Mn4 N3 Sc3 V2 in I4/mmm, tetragonal by r²SCAN → formation energy -1.1 eV per atom
ZnIn2SiP4 in I-4, (100) surface by r2SCAN+rVV10 → surface energy 1.2 J/m²
Ge3 Nb5 in P63/mcm, hexagonal by r²SCAN → density 8.37 g/cm³, energy above competing phases 78 meV/atom, cohesive energy 5.95 eV/atom, states at Fermi level 0.54 per eV per atom; vs experiment: Ge3 Nb5 (W5Si3 type, I4/mcm): density 8.55 g/cm³ (X-ray density)
Ac4 Ba1 Ni1 S4 in Pmmn, orthorhombic by r²SCAN → magnetic moment 0.0 μB per atom
Ge2 O7 Tm2 in P41212, tetragonal by r²SCAN → shear modulus 69 GPa, Young's modulus 181 GPa
(010)-oriented Cr1 Hf1 La4 O12 Ru2 surface in P21/c, monoclinic by r²SCAN → surface energy 1.4 J/m²
Bi1 Mn2 in Cmcm, orthorhombic by r²SCAN → volume 22 Å³ per atom
Cu2(HCO3)(NO3)3 in P-1, triclinic by r2SCAN+U+rVV10 → formation energy -0.7 eV per atom
Y4ON in P21/m, (101) surface by r²SCAN → surface energy 1.1 J/m²
O2 Pr2 Te1 in I4/mmm, tetragonal by r²SCAN → volume 22 Å³ per atom; vs experiment: volume 21.16 Å³/atom (diffraction)
O9 Pb3 Ti1 Zr2 in P3m1, trigonal by r2SCAN+rVV10 → density-of-states mass of the electrons 4.15 mₑ, density-of-states mass of the holes 2.00 mₑ, electrons' least distance to the next band, among the states near their edge 0.00 eV, electron mass in the lightest direction 1.78 mₑ, electron mass in the heaviest direction 2.04 mₑ, distance from the electrons' edge to the other spin's 0.00 eV
H3 N1 Na1 O3 P1 in R-3, rhombohedral by r2SCAN+rVV10 → volume 10 Å³ per atom
KSiF5 in Cm by r2SCAN+rVV10 → density 2.19 g/cm³, energy above competing phases 43 meV/atom, cohesive energy 4.85 eV/atom
N2 Ti1 Zn1 in Pm, monoclinic by r2SCAN+rVV10 → shear modulus 57 GPa, Young's modulus 152 GPa
(21-30)-oriented Al1 Os1 Ru6 Ti6 surface in R-3, rhombohedral by r²SCAN → work function 3.9 eV
C2 Cs2 O4 in Pbam, orthorhombic by HSE06 → calculated band gap 4.9 eV
(11-24)-oriented B2 Ni7 Sc3 surface in P63/mmc, hexagonal, spin-paired calculation by GGA-PBEsol → work function 4.2 eV
Cl32 Re7 Se8 Ta1 Te8 in P1, triclinic by HSE06+D3 → calculated band gap with spin-orbit coupling 1.24 eV, density 4.72 g/cm³, energy above competing phases 54 meV/atom
(001)-oriented Na4 S20 W5 surface in P1, triclinic by r²SCAN → surface energy 0.0 J/m²
La9 O26 Si6 in P3, trigonal by HSE06 → calculated least direct gap 1.79 eV
Ag1 Hf1 Te4 Y1 in P2/m, monoclinic by r2SCAN+rVV10 → volume 31 Å³ per atom
ordered AlSb0.5P0.5 in P-4m2, tetragonal by r2SCAN+rVV10 → formation energy -0.4 eV per atom
Ba2 Fe2 O5 in P4/mmm, tetragonal by HSE06 → calculated least direct gap 2.59 eV, density 6.05 g/cm³, energy above competing phases 64 meV/atom
MgTaRuIr in F-43m by r²SCAN → shear modulus 133 GPa, Young's modulus 336 GPa